Calculated properties

Q: What does r2SCAN give for the (105) surface of ZrNi2Si2 (I4/mmm) (no spin)?
A: The work function is 4.10 eV.

Task: estimate the r2SCAN+rVV10 result for the (010) surface of Bi2OF4 (Cmcm) (remark: the crystal distorts in a learned potential).
Answer: ionization potential (semilocal DFT) 8.27 eV and semilocal EA 5.42 eV

Task: estimate the r2SCAN result for Nb4V6Pt5B18 (P-3m1, no. 164).
Answer: E_form -0.65 eV atom⁻¹

Q: What does r2SCAN give for the (212) surface of VO2 (P4/nmm)?
A: The γ_surf is 0.31 J/m2.

Q: What does r2SCAN+rVV10 give for the (110) surface of KNa2Sb (Fm-3m)?
A: The γ_surf is 0.49 J/m2.

Task: estimate the r2SCAN result for a neutral O vacancy in Gd4Au2O9 (Pbcn).
Answer: vacancy-induced Δμ_tot 0.00 μB

Task: estimate the r2SCAN+rVV10 result for CdBeTe2 (100) (Pna2_1, no. 33).
Answer: γ_surf 0.41 J/m2

Q: What does r2SCAN give for Hf7SnO (0001) (P3m1, no. 156)?
A: The γ_surf is 1.40 J/m2.

Q: What does r2SCAN give for the (02-21) surface of Sc3WRu4 (R-3m)?
A: The γ_surf is 2.57 J/m2.

Task: estimate the r2SCAN result for Mn2As (Pnma).
Answer: volume per atom 15.3 Å^3/atom
As measured, Mn2As (P4/nmm) has a volume of 14.86 Å³/atom (diffraction).

Task: estimate the HSE06 result for Ba2BiAlO6 (Fm-3m, no. 225).
Answer: calculated min. direct gap 1.19 eV

Task: estimate the r2SCANh result for TlSr7Ag8SiO4(AsO4)7 (Cm).
Answer: density 5.62 g/cm3

Task: estimate the r2SCAN+rVV10 result for NaGaSnP2 (11-20) (R3m, no. 160).
Answer: ionization energy 4.39 eV

Task: estimate the r2SCAN result for KAlO2 (I-42d).
Answer: E_form -2.82 eV atom⁻¹
In the lab, KAlO2 (Pbca) shows a formation enthalpy of -1141 kJ/mol, or -2.956 eV/atom (298 K).

Task: estimate the r2SCAN result for Be2SbI (Pna2_1, no. 33).
Answer: calculated bandgap 2.23 eV

Q: What does rev-vdW-DF2 give for Ba3Be2Si2 (R-3m, no. 166)?
A: The E_form is -0.21 eV atom⁻¹.

Q: What does HSE06, as a correction to r2SCAN+rVV10 give for NaAgF4 (010) (Cmc2_1, no. 36) (remark: the crystal distorts in a learned potential)?
A: The HSE06 depth of the valence band maximum below the vacuum level is 10.32 eV and the HSE06 electron affinity of the most stable surface is 6.39 eV.

Q: What does r2SCAN give for PdPt5 (Cmmm, no. 65)?
A: The shear modulus G is 58 GPa and the elastic modulus (E) is 161 GPa.

Task: estimate the HSE06 result for La3Sc2Si3O9N3 (R-3c, no. 167).
Answer: calculated min. direct gap 1.78 eV, calculated band gap with SOC 1.78 eV, density 5.12 g/cm3 and energy above the convex hull of competing phases 131 meV atom⁻¹

Q: What does HSE06 give for B9C2N9 (P1, no. 1)?
A: The calculated min. direct gap is 2.56 eV.

Task: estimate the r2SCAN result for Sc2Te3 (C2/c, no. 15).
Answer: density 5.18 g/cm3, energy above the convex hull of competing phases 40 meV atom⁻¹ and cohesive energy of the solid 4.38 eV atom⁻¹
As measured, Sc2Te3 (phase not stated) has a density of 5.29 g/cm³ and a cohesive energy of 4.38 eV per atom (heats of formation).

Q: What does the study of a defect (r2SCAN, against HSE06's band edges) give for a Vac(Cu) center in YCu2ScSe4 (P3m1, no. 156)?
A: The defect formation energy at mid-gap under the most favorable growth conditions is -0.27 eV.

Task: estimate the r2SCAN result for CsSc6Te8 (Pmma, no. 51).
Answer: E_form -1.39 eV atom⁻¹

Task: estimate the r2SCAN+rVV10 result for In7As5Te3 (Cm).
Answer: magnetization M 0.00 μB per atom